Calculated properties

tetragonal La<sub>2</sub>Hf<sub>3</sub>N<sub>6</sub> (I4/mmm) was studied in r2SCAN, where its net magnetization equals 0.00 Bohr magnetons per atom.

monoclinic CuAlGe<sub>2</sub>N<sub>4</sub> (Pc) was studied in r2SCAN, where its net magnetization equals 0.00 Bohr magnetons per atom.

Within r²SCAN+U, rhombohedral Li<sub>2</sub>ZnMnF<sub>6</sub> (R-3) is found to have a maximum local magnetic moment of 4.28 μB, a saturation magnetisation μ_0M_s of 0.00 T and an energy change from FM to the most stable non-FM ordering of -1 meV per magnetic atom.

NaRhAs (I4/mmm) was studied in r2SCAN, where its heat of formation equals -0.53 eV atom⁻¹.

Within PBE, orthorhombic LiMnF<sub>3</sub> (Pnna) is found to have a maximum local magnetic moment of 4.18 μB, a saturation magnetisation μ_0M_s of 0.00 T and an energy change from FM to the most stable non-FM ordering of -20.7 meV per magnetic atom.

Within r2SCAN, NpRu2Si2 (I4/mmm) is found to have a net magnetization of 0.00 Bohr magnetons per atom.

Within r²SCAN+U+rVV10, triclinic Fe<sub>3</sub>(HPO<sub>4</sub>)<sub>2</sub>(OH)<sub>5</sub>·2H<sub>2</sub>O (P1) is found to have a theoretical min. direct gap of 2.55 eV.

Within r²SCAN+rVV10, YbSrSi2P4 (C2) is found to have a heat of formation of -0.80 eV atom⁻¹.

hexagonal Mn<sub>2</sub>SnBi (P-6m2) was studied in r2SCAN, where its volume equals 22.6 A^3/atom.

Within r²SCAN+U, RuCrSr2O6 (R-3) is found to have a net magnetization of 0.00 Bohr magnetons per atom.

Within r2SCAN, tetragonal GdRuPH (P4/nmm) is found to have a heat of formation of -1.04 eV atom⁻¹.

orthorhombic AuGaTe<sub>2</sub> (Ibam) was studied in r²SCAN+rVV10, where its net magnetization equals 0.00 Bohr magnetons per atom.

tetragonal UIrSi<sub>3</sub> (I4mm) was studied in PBE, where its heat of formation equals -0.56 eV atom⁻¹.

monoclinic K<sub>2</sub>Fe(CO<sub>3</sub>)<sub>2</sub> (C2/m) was studied in r²SCAN+U, where its theoretical min. direct gap equals 3.12 eV.

Within r²SCAN+rVV10, KAuI2 (I4/mcm) is found to have a ρ<sub>calc</sub> of 5.37 g/cm^3, a decomposition energy (negative if stable) of 55 meV per atom and a crystal binding energy relative to isolated atoms of 2.73 eV atom⁻¹.

trigonal BaMn<sub>2</sub>P<sub>2</sub> (P-3m1) was studied in r2SCAN, where its maximum local magnetic moment equals 3.91 μB, its saturation magnetisation μ_0M_s equals 0.00 T and its energy change from FM to the most stable non-FM ordering equals -329 meV per magnetic atom. When BaMn2P2 (I4/mmm) is measured, the ordered moment is 4.2 μB (for Mn, give or take 0.1, at a low temperature).

Within r²SCAN+rVV10, orthorhombic ZnGaAsTe (Pmm2) is found to have a net magnetization of 0.00 Bohr magnetons per atom.

Within r2SCAN, orthorhombic TiMnSi (Pnma) is found to have a heat of formation of -0.65 eV atom⁻¹.

trigonal TiTa<sub>4</sub>C<sub>3</sub>O (P-3m1) was studied in the learned potential PET-MAD, at its own relaxed structure and not DFT's, where its volume after relaxation with a machine learning potential equals 12.49 A^3/atom, its MLIP formation energy (MLIP-relaxed structures) equals -1.135 eV atom⁻¹ and its machine-learned force field energy above the hull of competing phases at MLFF-optimised geometries equals 62 meV per atom.

hexagonal FeCo<sub>3</sub> (P6<sub>3</sub>/mmc) was studied in r2SCAN, where its net magnetization equals 2.04 Bohr magnetons per atom.

tetragonal LaRu<sub>2</sub>P<sub>2</sub> (I4/mmm) was studied in r2SCAN, where its ρ<sub>calc</sub> equals 7.53 g/cm^3, its decomposition energy (negative if stable) equals -90 meV per atom, its crystal binding energy relative to isolated atoms equals 5.81 eV atom⁻¹ and its electronic DOS g(E<sub>F</sub>) equals 0.54 per eV per atom.

Within r²SCAN+D4, monoclinic PClF<sub>2</sub> (P2<sub>1</sub>/c) is found to have a crystal lattice energy of 34.6 kJ mol⁻¹.

tetragonal Sr<sub>2</sub>CoO<sub>2</sub>Br<sub>2</sub> (I4/mmm) was studied in r²SCAN+rVV10, where its volume equals 19.3 A^3/atom.

monoclinic La<sub>2</sub>IrO<sub>6</sub> (P2<sub>1</sub>/c) was studied in r2SCAN, where its heat of formation equals -2.48 eV atom⁻¹.